Simulation summary

When AlLaNi2As2 [P-3m1] is calculated with r2SCAN+rVV10, the enthalpy of formation is -0.83 eV per atom.

We ran MACE-MPA-0 (machine-learned potential) on RuPd5 [P-62m] (+3% uniaxial strain along [11-20]) (remark: without LO-TO splitting) and found that its top zone-centre optical mode is 175 cm⁻¹.

We ran r2SCAN+SOC on Hf3LiAl2 [P4/mmm] and found that its density of states N(E) averaged over approximately EF ± 0.2 eV is 0.707 states/eV per atom.

When AgKN2S6 [R3m] is calculated with PET-OMat-S (machine-learned potential), the highest Γ-point phonon frequency of the simulation cell is 805.0 cm⁻¹.

When NiRe2O8 [P-3m1] is calculated with r2SCAN+rVV10, the enthalpy of formation is -1.66 eV per atom.

When CuCdSr2 [R3m] is calculated with vdW-DF-cx, the mean atomic volume is 33.1 Å^3/atom.

When AgBa2LiP2 [P-6m2] is calculated with r2SCAN meta-GGA, the computed band gap Eg is 0.80 eV.

We ran r2SCAN+rVV10 on MoTlOCl4 [C2] (-1.5% biaxial strain in the (100) plane) and found that its a-axis length is 11.93 Å, its b lattice parameter is 3.981 Å, its unit-cell parameter c is 7.223 Å, its density ρ is 4.682 g cm⁻³, its average nearest-neighbour interatomic distance is 2.285 Å and its shortest O–neighbor distance in the first coordination shell is 1.694 Å.

We ran GGA-PBEsol on La3Au3Sb2AsH3 [R3] and found that its shear modulus (VRH average) is 44.98 GPa, its Young's modulus E in the Hill approximation is 114.2 GPa, its highest Γ-point phonon frequency of the simulation cell is 1281 cm⁻¹, its alloy formation enthalpy from the P3m1 parent compounds LaAuAsH and LaAuSbH is 2.608 meV/atom, its Poisson's ratio (Voigt–Reuss–Hill average) is 0.269 and its aggregate compressional wave velocity VP is 3.883 km s⁻¹.

We ran DFT-LDA on Ti [P6/mmm] (-1.5% uniaxial strain along [0001]) and found that its mean atomic volume is 15.8 Å^3/atom. When unstrained Ti (P63/mmc) is measured, the volume is 17.66 Å³/atom (diffraction).

When RuNbZr2N4 [Pmm2] is calculated with PET-OMat-S (machine-learned potential), the mean atomic volume is 11.8 Å^3/atom.

When PbLiSeI [R3m] is calculated with r2SCAN meta-GGA, the orientationally averaged effective hole mass (harmonic average) is 0.800 mₑ.

When TaZrScO6 [P42nm] (+1.2% (001) biaxial strain) is calculated with MACE-MPA-0+D3(BJ) (machine-learned potential), the wavenumber of the lowest-lying optical phonon at the Brillouin zone centre (negative if imaginary) is 56.43 cm⁻¹.

We ran HSE06 hybrid DFT on Si2GeC [Cm] and found that its enthalpy of formation is 0.83 eV per atom.

When TiNb2SiC4 [P3m1] is calculated with r2SCAN meta-GGA (remark: without LO-TO splitting), the top zone-centre optical mode is 733 cm⁻¹.

We ran vdW-DF on Y2RuCo3 [R-3m] (remark: doubtful: it includes the strain energy of another functional's geometry) and found that its enthalpy of formation is -0.27 eV per atom.